{"formula": "TiNbC2", "sg": "#123", "case": "at p = 3 GPa", "xc": "MACE-MPA-0 (machine-learned potential)", "lowest optical phonon at the zone centre (negative if imaginary) [cm⁻¹]": 216.1}
{"formula": "ordered ZnTe0.75Se0.25", "sg": "#215", "xc": "PET-OMAD-S (machine-learned potential)", "remark": "without LO-TO splitting", "highest zone-center phonon frequency [cm⁻¹]": 190}
{"formula": "Ge5Si", "sg": "#156", "case": "(11-20) in-plane biaxial strain of +2.25%, no out-of-plane cell relaxation", "xc": "GFN1-xTB (tight binding)", "energy relative to the unstrained cell [meV/atom]": 11.57, "mean in-plane stress, positive in tension [GPa]": 3.187}
{"formula": "ordered Ge0.25Si0.75", "sg": "#115", "case": "-1% (100) biaxial strain", "xc": "PET-MAD-S 1.6 (machine-learned potential)", "energy relative to the unstrained cell [meV/atom]": 2.392, "mean in-plane stress, positive in tension [GPa]": -1.844}
{"formula": "La2ScTiO6", "sg": "P4/mmm", "case": "at 8 GPa", "xc": "RPBE", "remark": "doubtful", "largest spin moment on one atom [μB]": 0.265}
{"formula": "La2PtSi6", "sg": "#38", "case": "-0.8% (001) biaxial strain", "xc": "DFT (PBEsol)", "calculated band gap [eV]": 0.00}
{"formula": "PbZr3O4F6", "sg": "#225", "case": "at p = 16 GPa", "xc": "PET-OMAD-S (machine-learned potential)", "remark": "without LO-TO splitting", "highest zone-center phonon frequency [cm⁻¹]": 700}
{"formula": "MnCoSb2As2", "sg": "#6", "case": "at p = 8 GPa", "xc": "DFT (PBE)", "net magnetic moment [μB per atom]": 0.13}
{"formula": "WMo5", "sg": "#123", "xc": "DFT (r2SCAN)", "remark": "doubtful", "density of states within about 0.2 eV of the Fermi level [states/eV per atom]": 0.485}
{"formula": "platinum digermanide", "sg": "#58", "xc": "PET-OMAD-S (machine-learned potential)", "volume [Å³ per atom]": 17.4, "measured": "volume = 17.39 Å³/atom (diffraction)"}
{"formula": "ordered In0.5Al0.5Sb", "sg": "#156", "xc": "DFT-LDA", "volume [Å³ per atom]": 30.9}
{"formula": "TlAlSb2", "sg": "#115", "case": "[100], [001] shear strain component = +3%", "xc": "PET-OMAD-S (machine-learned potential)", "lowest optical phonon at the zone centre (negative if imaginary) [cm⁻¹]": 37.28}